formula  space group  system  functional  remark  result  experiment
ScNbSb₂Cl₂  P6̄m2, No. 187  at the lattice parameters of ScNbAs₂Cl₂  LDA  -  calculated band-gap energy 0.00 eV  -
beta-NbNO  -  biaxially strained by +3% in the (001) plane, cell otherwise fixed  PBEsol  -  mean nearest-neighbour (NN) spacing 2.038 Å; minimum first-shell distance around Nb 2.020 Å; first-shell Nb bond distance (max.) 2.279 Å  -
SnGeBi₄Se₈  -  free-standing 2D crystal  HSE06  -  electron affinity 4.81 eV  -
YCl3  -  sheet  PBE  -  ionisation energy 8.39 eV  -
InGaAlN₃  Cm, No. 8  -  r2SCAN  without LO-TO splitting  highest phonon wavenumber at q = 0 (without LO–TO splitting) 706 cm⁻¹  -
beta-Si3N4  P63/m  +1.5% biaxial strain in the (11-20) plane  PBE+D3(BJ)  -  calculated band-gap energy 3.84 eV  unstrained Si3N4 (amorphous): band gap 5.0 eV (stoichiometric)
AgI  Fm-3m  -  GFN1-xTB (tight binding)  -  volume 28.9 A^3/atom  AgI (P6mm): volume 34.45 Å³/atom (diffraction)
alpha-lithium nitride  -  -  HSE06@PBE  -  calculated band-gap energy 2.03 eV  band gap 2.2 eV (300 K)
chalcopyrite copper gallium diselenide  I4̄2d, No. 122  -0.5% strain applied along the [001] axis  PBEsol  without LO-TO splitting  highest phonon wavenumber at q = 0 (without LO–TO splitting) 244 cm⁻¹  unstrained CuGaSe2 (I-42d): highest zone-centre phonon 257 cm⁻¹ (polarised infrared reflectivity)
ReSSe  P3̄m1, No. 164  at the lattice parameters of NbSSe  vdW-DF-cx  -  density of electronic states g(E) within roughly 0.2 eV on either side of the Fermi level 1.131 states/eV per atom  -
ZnAl2O4 spinel  Fd-3m  -  r2SCAN  -  length of lattice vector a 8.081 Å; crystal density 4.616 g/cc; mean nearest-neighbour (NN) spacing 1.917 Å; minimum first-shell distance around Zn 1.950 Å; first-shell Zn bond distance (max.) 1.950 Å  a = 8.082 Å (powder X-ray diffraction), density 4.5 g/cm³
HfMoCN  R3m  on the lattice of TiMoCN  PBE  -  density of electronic states g(E) within roughly 0.2 eV on either side of the Fermi level 0.334 states/eV per atom; average electron speed at the Fermi level 5.965 10⁵ m/s  -
ZrMoMn₂Ru₄  R3̄m, No. 166  biaxially strained by -0.75% in the (0001) plane  PBEsol  -  volume 14.3 A^3/atom  -
TiMoSe₂Te₂  P6̄m2, No. 187  biaxially strained by -1.6% in the (0001) plane  LDA  -  density of electronic states g(E) within roughly 0.2 eV on either side of the Fermi level 0.631 states/eV per atom  -
ordered Zn₀.₇₅Hg₀.₂₅Te  Amm2, No. 38  Ima2 atomic arrangement  PW91  doubtful: it includes the strain energy of another functional's geometry  energy relative to the ordered P4̄3m structure 4.264 meV per atom  -
Ge3Sn3N8  R-3m  +1% biaxial strain in the (11-20) plane  PBEsol  -  perpendicular strain ε_⊥ along the (112̄0) normal -0.487 %  -